Simulation summary

- ZrPd₂Cu in I4/mmm: DFT-PBEsol V/N 15.2 Å³ per atom
- YNiB₂ in Amm2, uniaxial strain ε = +1.5% along [100]: DFT-PBEsol V/N 13.4 Å³ per atom
- ZrTe in Fm-3m: PET-OMAD-S (machine-learned potential) V/N 24.3 Å³ per atom [measured: ZrTe (P-6m2): volume = 23.68 Å³/atom (diffraction)]
- Co₂TaSi₃ in P-4m2: optB86b-vdW V/N 14.0 Å³ per atom
- Sr4SbPBr2 in I-4m2, at 2 GPa: DFT-r2SCAN V/N 32.2 Å³ per atom
- As₃P in P-1: rVV10 V/N 23.7 Å³ per atom
- Pt₂AuZn₃ in P4/mmm: r2SCAN+D3(BJ)-ATM V/N 14.6 Å³ per atom
- Sr₃Zn₃BiAs₂H₃ in R3, pressurized to 2.5 GPa: mBEEF V/N 19.4 Å³ per atom
- Mg₃AlGaSe₆ in R3m: BLYP V/N 26.9 Å³ per atom
- HfSnPtSeS5 in P1: BEEF-vdW V/N 24.8 Å³ per atom
- VS₂ in Pa-3: r2SCAN+rVV10 V/N 16.9 Å³ per atom
- CdMg2STe2 in C222: DFT-HSE06 V/N 26.9 Å³ per atom
- PtAl₆ in C2/m: BEEF-vdW V/N 15.8 Å³ per atom
- MgPbSSe in P4/mmm: DFT-HSE06 V/N 24.3 Å³ per atom
- Nb2InC in R3m: AM05 V/N 15.4 Å³ per atom
- La₂CuNi₂ in Immm: PET-OMat-S (machine-learned potential) V/N 19.8 Å³ per atom
- RbScO₂ in P6₃/mmc: SCAN V/N 14.6 Å³ per atom [measured: volume = 14.63 Å³/atom (diffraction)]
- HfZrMn2Fe2P4 in C222: r2SCAN+rVV10 V/N 12.7 Å³ per atom
- Nb₅Mo in Cmmm: r2SCAN+rVV10 V/N 17.4 Å³ per atom
- ordered Nb₂Te₀.₅S₀.₅ in Imma: HSE06+D3(BJ) V/N 18.5 Å³ per atom
- wurtzite BeSe: mBEEF V/N 17.1 Å³ per atom
- Sr₂MgCu in P4mm: OFR2 V/N 30.7 Å³ per atom
- SrCaNi2C2 in Fmmm: BLYP V/N 17.5 Å³ per atom
- Ru₆GeSi₂ in P-6: AM05 V/N 13.5 Å³ per atom
- TaWMoSi6 in Fmm2: r2SCAN+SOC V/N 13.7 Å³ per atom
- MgBePb₂As₄ in I-4: DFT-HSE06 V/N 26.0 Å³ per atom
- GeSn6C in P3m1, -1.2% biaxial strain in the (0001) plane: DFT-HSE06 V/N 27.9 Å³ per atom
- t-ZrO₂, uniaxial strain ε = +1% along [001]: rigid-ion Morse (force field) (remark: doubtful) V/N 11.1 Å³ per atom [measured: unstrained ZrO2 (P42/nmc): volume = 11.13 Å³/atom (diffraction)]
- Sc₂Ag₃ in I4/mmm, pressurized to 2.5 GPa: mBEEF V/N 18.8 Å³ per atom
- CaPbCdO₂Br₂ in Cm: DFT-HSE06 V/N 22.4 Å³ per atom
- KLiZrF₆ in P312: r2SCAN+D3(BJ)-ATM V/N 15.7 Å³ per atom
- HfTaV₄ in F-43m: DFT (LDA) V/N 14.7 Å³ per atom